Calculated properties

Q: What does r2SCAN+D3(BJ) give for stibnite-type bismuth sulfide?
A: The mean electron mass is 0.49 electron masses.
Measurements on it find an electron mass of 0.76 m_e (polycrystal, 3.4e+19 carriers per cm³, 295 K).